Calculated properties

With DFT (r2SCAN), we obtain for Ti4N3 [#65] (-0.75% [010] uniaxial strain) a DOS within ~0.2 eV of E_F of 0.500 states/eV per atom, a ΔE vs. the undeformed cell of 0.562 meV/atom and a σ (uniaxial, tension positive) of -2.246 GPa.
Calculations on WFe2Ni [P4/mmm] (at 7.5 GPa) with AM05 yield a DOS within ~0.2 eV of E_F of 0.771 states/eV per atom, a ⟨v_F⟩ of 2.711 10⁵ m/s, a spin polarisation near the Fermi level of -43.07 % and a maximum spin magnetic moment on a single atom of 1.057 μB.
Calculations on Zr4CN2 [I-4m2] (on the lattice of Nb4CN2) with HSEsol yield a DOS within ~0.2 eV of E_F of 0.500 states/eV per atom.
Calculations on TiTaB4 [#191] with DFT (LDA) yield a DOS within ~0.2 eV of E_F of 0.223 states/eV per atom.
With DFT (LDA), we obtain for GaIr2Sr2Si [#99] (using the Sr2Ir2GaGe cell parameters) a DOS within ~0.2 eV of E_F of 0.493 states/eV per atom.
With DFT (r2SCAN), we obtain for AgTi2H2 [#139] (using the Ti2FeH2 cell parameters) a DOS within ~0.2 eV of E_F of 0.931 states/eV per atom.
Calculations on WTiSi2 [Imm2] with r2SCAN+D3(BJ)-ATM+SOC yield a DOS within ~0.2 eV of E_F of 0.328 states/eV per atom and a ⟨v_F⟩ of 5.483 10⁵ m/s.
Calculations on Ti4C2SSe [#187] with DFT (r2SCAN) yield a DOS within ~0.2 eV of E_F of 0.277 states/eV per atom.
Calculations on ZnSrLiF6 [#149] (biaxially strained by -0.75% in the (0001) plane) with WC yield a DOS within ~0.2 eV of E_F of 1.050 states/eV per atom, a ΔE vs. the undeformed cell of 0.413 meV/atom and a mean biaxial stress (tension positive) of -0.594 GPa.
With DFT (r2SCAN), we obtain for Ta2ZrTiN4 [Cmmm] (on the lattice of Hf2ZrTiN4) (remark: doubtful: the k-mesh, or the interpolation on it, may be too coarse) a DOS within ~0.2 eV of E_F of 0.401 states/eV per atom.
With TM, we obtain for GeMoTe3 [#148] a DOS within ~0.2 eV of E_F of 0.373 states/eV per atom, a spin polarisation near the Fermi level of 28.86 % and a maximum spin magnetic moment on a single atom of 2.198 μB.
Calculations on CuAl2-type In2Cu with optB86b-vdW yield a DOS within ~0.2 eV of E_F of 0.383 states/eV per atom.
Calculations on CoIn [Pm-3m] (on the lattice of RhIn) with PBEsol+SOC yield a DOS within ~0.2 eV of E_F of 0.927 states/eV per atom, a maximum spin magnetic moment on a single atom of 0.612 μB and a largest single-atom μ_orb (magnitude) of 0.039 μB.
With r2SCAN+rVV10, we obtain for Al2Zn2Y [#139] a DOS within ~0.2 eV of E_F of 0.256 states/eV per atom.
With DFT (r2SCAN), we obtain for Nb2Hf [#63] (using the TiNb2 cell parameters) a DOS within ~0.2 eV of E_F of 1.110 states/eV per atom.
Calculations on TiY3N4 [#65] with WC yield a DOS within ~0.2 eV of E_F of 0.192 states/eV per atom.
With DFT (r2SCAN), we obtain for Pd2Nb5Hf [#71] (biaxially strained by +1% in the (100) plane) a DOS within ~0.2 eV of E_F of 1.028 states/eV per atom, a ΔE vs. the undeformed cell of 1.189 meV/atom and a mean biaxial stress (tension positive) of 1.089 GPa.
Calculations on In4GeS3 [#139] with DFT-PBEsol yield a DOS within ~0.2 eV of E_F of 0.256 states/eV per atom.
Calculations on infinite-layer CuCaO2 with DFT-PBEsol yield a DOS within ~0.2 eV of E_F of 0.176 states/eV per atom and a ⟨v_F⟩ of 6.681 10⁵ m/s.
With DFT (r2SCAN), we obtain for Sn3CuSr [#107] (using the SrCuGe3 cell parameters) a DOS within ~0.2 eV of E_F of 0.175 states/eV per atom, a free-carrier plasma energy averaged over all directions of 5.337 eV, an in-plane Drude plasma frequency of 6.297 eV, an intraband plasma frequency ω_p (E ∥ c) of 2.479 eV, an orientationally averaged ρλ figure of merit of 22.18 10⁻¹⁶ Ω m² and an in-plane ρλ product of 16.59 10⁻¹⁶ Ω m².
Calculations on La3Zn2Ga [P4/mmm] (-1.5% biaxial strain in the (100) plane) with DFT (r2SCAN) yield a DOS within ~0.2 eV of E_F of 1.029 states/eV per atom, a ΔE vs. the undeformed cell of 2.420 meV/atom and a mean biaxial stress (tension positive) of -0.979 GPa.
Calculations on BaPtSn3 [I4mm] (on the lattice of BaPtGe3) with OFR2 yield a DOS within ~0.2 eV of E_F of 0.279 states/eV per atom.
With r2SCAN+rVV10, we obtain for InAg2Au [#139] a DOS within ~0.2 eV of E_F of 0.288 states/eV per atom and a ⟨v_F⟩ of 11.89 10⁵ m/s.
Calculations on WLaN2 [#123] with r2SCAN+SOC yield a DOS within ~0.2 eV of E_F of 0.323 states/eV per atom and a ⟨v_F⟩ of 6.739 10⁵ m/s.
Calculations on Zn3Sr2 [#164] with DFT (r2SCAN) yield a DOS within ~0.2 eV of E_F of 0.704 states/eV per atom, a free-carrier plasma energy averaged over all directions of 4.706 eV, an in-plane Drude plasma frequency of 5.280 eV, an orientationally averaged ρλ figure of merit of 15.19 10⁻¹⁶ Ω m², an in-plane ρλ product of 12.37 10⁻¹⁶ Ω m² and a ρλ along the c-axis of 27.83 10⁻¹⁶ Ω m².
With DFT (r2SCAN), we obtain for V2WRu [Fm-3m] (at 3 GPa) a DOS within ~0.2 eV of E_F of 0.465 states/eV per atom and a ⟨v_F⟩ of 3.367 10⁵ m/s.
Calculations on VPbO2H [#123] with SOGGA (remark: not the ground state) yield a DOS within ~0.2 eV of E_F of 0.522 states/eV per atom, a spin polarisation near the Fermi level of 8.69 % and a maximum spin magnetic moment on a single atom of 0.894 μB.
Experiment gives HfN (Fm-3m) a plasma energy of 7.3 eV (film, 295 K, Drude-Lorentz fit to published optical spectra) and a plasma energy of 8.01 eV (film, 295 K, Drude-Lorentz fit to published optical spectra). With r2SCAN+D3(BJ)-ATM+SOC, we obtain for rock-salt hafnium(III) nitride (biaxially strained by +2% in the (111) plane) a DOS within ~0.2 eV of E_F of 0.290 states/eV per atom, a ⟨v_F⟩ of 10.96 10⁵ m/s, a free-carrier plasma energy averaged over all directions of 9.024 eV, an in-plane Drude plasma frequency of 9.002 eV, an intraband plasma frequency ω_p (E ∥ c) of 9.067 eV and an orientationally averaged ρλ figure of merit of 6.982 10⁻¹⁶ Ω m².
Calculations on NbTe2Cl2 [C2/m] with rVV10 yield a DOS within ~0.2 eV of E_F of 0.383 states/eV per atom.
In experiments on unstrained MnPt3 (Cu3Au type, Pm-3m), the ordered moment is 3.64 μB (for Mn, ordered state). With DFT (r2SCAN), we obtain for MnPt3 [Pm-3m] (on the lattice of MnFe3) a DOS within ~0.2 eV of E_F of 0.564 states/eV per atom, a ⟨v_F⟩ of 5.346 10⁵ m/s, a spin polarisation near the Fermi level of 28.08 % and a maximum spin magnetic moment on a single atom of 3.842 μB.
With optB88-vdW, we obtain for V2Ir3Al [P4/mmm] a DOS within ~0.2 eV of E_F of 0.779 states/eV per atom.
Calculations on PdPtNi2V2 [#25] with r2SCAN+SOC yield a DOS within ~0.2 eV of E_F of 0.804 states/eV per atom.